How well do first-principles methods describe Ca3Al2N4 (C2/c)?

Volume
- experiment: 13.42 Å³/atom (293 K, diffraction)
- calculated, PBE: 13.52 Å³/atom
- calculated, HSE06: 13.23 Å³/atom
- calculated, PET-MAD-S 1.6+D3(BJ) (machine-learned potential): 13.09 Å³/atom
- calculated, r2SCAN: 13.25 Å³/atom
- calculated, PET-OMat-S (machine-learned potential): 13.56 Å³/atom
- calculated, r2SCAN+rVV10: 13.12 Å³/atom